Task: estimate the DFT-PBE result for the MoFeAl (100) surface [I4mm] (7.1-Å-thick slab) (remark: doubtful).
Answer: workfunction 3.55 eV

Q: What does rSCAN give for TaV2C3 [Immm]?
A: The mean density of states in a window of roughly ±0.4 eV centred on EF is 0.526 states/eV per atom.

Q: What does BLYP give for the AgReO4 (001) surface [I41/a] (8.5-Å-thick slab)?
A: The computed smallest valence-to-conduction band gap at the same k-point is 2.063 eV.

Task: estimate the DFT (LDA) result for a sheet of NbWSe4 [Pmn21] (2 layers).
Answer: workfunction 5.84 eV

Task: estimate the DFT (r2SCAN) result for VNbO4 [I-4m2].
Answer: mean density of states in a window of roughly ±0.2 eV centred on EF 0.246 states/eV per atom, spin polarization near the Fermi level 82.19 % and maximum local spin moment 1.805 Bohr magnetons

Task: estimate the Stillinger-Weber (force field) result for Cd3Zn2Se4Te [Cm].
Answer: shear modulus (VRH average) 29.32 GPa, E_VRH 75.27 GPa, Voigt-Reuss-Hill Poisson ratio ν_VRH 0.283, longitudinal acoustic velocity (polycrystalline average) 4.142 km s⁻¹, transverse wave speed cT in a polycrystalline solid 2.277 km s⁻¹ and elastic-constant Debye temperature TD 252.6 K

Task: estimate the DFT (r2SCAN) result for a sheet of 1T-TaS2 [P-3m1] (2 layers).
Answer: workfunction 5.15 eV
Measurements on TaS2 (P-3m1) find a work function of 5.2 eV.

Task: estimate the DFT-PBE result for Zn2Al5 [C2/m].
Answer: length of lattice vector a 9.437 Å, cell parameter along the b axis 2.883 Å, cell parameter along the c axis 8.369 Å, crystallographic density Dx 3.895 g/cm3, average nearest-neighbor distance 2.808 Å and angle β between the conventional lattice vectors a and c 95.67 deg

Q: What does PET-MAD-S 1.6 (machine-learned potential) give for ScInN2 [R-3m] (remark: without LO-TO splitting)?
A: The highest phonon wavenumber at q = 0 (without LO–TO splitting) is 607 cm-1.

Task: estimate the DFT-PBEsol result for a neutral missing Si atom in SiO2 [Ima2] (48-atom simulation cell).
Answer: mean radial shift ⟨Δr⟩ of the defect's first neighbours (negative if inward) -0.100 Å and maximum change in position of a host atom 0.910 Å

Q: What does WC give for a Ge-for-P substitution (site 2 of 2) in B5P3As2 [Imm2] (on 1 of 9 sublattice sites) (remark: doubtful: it includes the strain energy of another functional's geometry)?
A: The substitution energy is 1.94 eV.

Task: estimate the PET-OMAD-S+D3(BJ) (machine-learned potential) result for Bi2Te3 [R-3m].
Answer: average volume per atom 31.5 Å³ per atom
When Bi2Te3 (R-3m) is measured, the volume is 33.87 Å³/atom (diffraction).